Crystal	Space group	System	Functional	Remark	Result	expt.
TaS2	P42/mnm	-	MS-PBEl	-	density of states within about 0.2 eV of the Fermi level 0.447 states/eV per atom	-
Cu2ZnSiS4	Pmn21	-	DD-r2SCANH	-	calculated band gap 2.79 eV	band gap = 3.25 eV (orthorhombic, wurtzite-derived)
BaFePtO6	P-31c, No. 163	ferromagnetic (0001) planes stacked antiferromagnetically	DFT (LDA)	-	largest spin moment on one atom 1.860 μB	-
FeZn2	I4/mmm, No. 139	magnetic ordering: 120° spiral	DFT (LDA)	-	density of states within about 0.4 eV of the Fermi level 0.836 states/eV per atom; largest spin moment on one atom 2.136 μB; energy relative to the parallel start 234.3 meV per Fe atom	-
Co2PtNi	Amm2, No. 38	(100) biaxial strain, ε∥ = -4.5%, ε⊥ = 0	DFT (r2SCAN)	doubtful: the average over energy may be far from the value at the Fermi level itself, and can even change the other way	density of states within about 0.2 eV of the Fermi level 0.766 states/eV per atom; spin polarisation near the Fermi level -67.52 %	-
Ba2MgSO6	Fm-3m, No. 225	in the Sr2MgSO6 lattice	DFT (PBEsol)	-	static dielectric constant 12.6	-
NiRh3Co4	P4mm, No. 99	-	DFT (r2SCAN)	-	magnetic moment 1.30 μB per atom	-
FeRuPd2	P3m1	-	DFT (r2SCAN)	doubtful	density of states within about 0.2 eV of the Fermi level 0.938 states/eV per atom; mean Fermi velocity 3.464 10⁵ m/s; spin polarisation near the Fermi level 3.61 %; largest spin moment on one atom 2.813 μB	-
ordered In0.8Al0.2As	Cm, No. 8	under biaxial strain of +1.5% in the (100) plane	hybrid DFT (HSE06)	-	lattice constant a 14.09 Å; lattice constant b 4.317 Å; lattice constant c 10.57 Å; density 5.158 g/cm³; mean distance to the nearest neighbour 2.580 Å; shortest distance from In to its first shell of neighbours 2.634 Å	-
Cd2PbSe2Te	P3m1, No. 156	-	HSEsol	-	calculated smallest direct gap 1.423 eV; median energy of the optical transitions 4.384 eV	-
Cu3AgTiTe4	I222, No. 23	under biaxial strain of -0.8% in the (001) plane	DFT (r2SCAN)	-	lattice constant a 5.950 Å; lattice constant b 6.185 Å; lattice constant c 12.11 Å; density 6.385 g/cm³; mean distance to the nearest neighbour 2.582 Å; shortest distance from Ti to its first shell of neighbours 2.674 Å	-
In7GaTe3Se5	P3m1	at 3 GPa	HSE06+D3	-	calculated band gap 0.77 eV	-
Cd3Zn3SeTe5	P2/m	at 1.5 GPa	DFT (PBEsol)	-	volume 23.5 Å³ per atom	-
hcp ruthenium metal	P63/mmc, No. 194	+1.5% [11-20] uniaxial strain	LAK	-	density of states within about 0.2 eV of the Fermi level 0.836 states/eV per atom; mean Fermi velocity 6.329 10⁵ m/s; energy relative to the unstrained cell 4.433 meV/atom; uniaxial stress, positive in tension 6.394 GPa	-
HgGaCl4	P-1, No. 2	external pressure of 1 GPa	PET-MAD-S 1.6+D3(BJ) (machine-learned potential)	-	volume 25.2 Å³ per atom	-
CH4 (methane)	I-43m, No. 217	external pressure of 1 GPa	TPSSh	-	calculated band gap 9.58 eV	-
BaCu2TiS4	I222, No. 23	-	sX-LDA	-	electron effective mass 1.10 electron masses	-
Li2SnTe3	Imm2	-	TM	-	calculated smallest direct gap 0.764 eV	-
SbB2NAs2	Imm2, No. 44	-	DFT (r2SCAN)	-	density of states within about 0.2 eV of the Fermi level 0.218 states/eV per atom	-
IrRh6Cd	P4/mmm, No. 123	-	DFT (PBEsol)	-	lowest optical phonon at the zone centre (negative if imaginary) 107.4 cm⁻¹	-
Sc4Au3Cu	P4/mmm, No. 123	(001) biaxial strain, ε∥ = +1.5%, ε⊥ = 0	vdW-DF-cx	-	density of states within about 0.2 eV of the Fermi level 0.767 states/eV per atom	-
Cu2CdSiTe4	Aem2, No. 39	-	hybrid DFT (HSE06)	-	volume 28.4 Å³ per atom	-
Rb2TeO2F4	I4/m	-	hybrid DFT (HSE06)	-	calculated smallest direct gap 5.382 eV; median energy of the optical transitions 14.91 eV	-
Lu2CuN3	Immm, No. 71	-	hybrid DFT (HSE06)	-	calculated band gap 0.00 eV	-
Nb2Mo5	I4/mmm, No. 139	+0.8% [110] uniaxial strain	hybrid DFT (HSE06)	-	density of states within about 0.2 eV of the Fermi level 0.399 states/eV per atom	-
Ba2Pt3HgSn4	P-4m2, No. 115	-	DFT (PBEsol)	without LO-TO splitting	highest zone-center phonon 176 cm⁻¹	-
Ge6Se5Te	C2/m, No. 12	-	BEEF-vdW	-	formation energy -0.19 eV per atom	-
ZnAuSb	P63mc, No. 186	under biaxial strain of -1.5% in the (0001) plane	PET-OMat-S (machine-learned potential)	-	volume 21.9 Å³ per atom	-
SbN9	R-3, No. 148	-	r2SCAN+D3(BJ)	-	median energy of the optical transitions 5.832 eV	-
VCo3	Pm-3m, No. 221	-	MS-B86bl	-	volume 10.5 Å³ per atom	VCo3 (P6/mmm): volume = 11.21 Å³/atom (diffraction)
SrCuSeF	P4/nmm, No. 129	-	hybrid DFT (HSE06)	doubtful: it includes the strain energy of another functional's geometry	formation energy -2.22 eV per atom	-
ordered Hf0.5Ti1.5BiP	P3m1, No. 156	-	PET-MAD-S 1.6 (machine-learned potential)	-	bulk modulus 109 GPa	-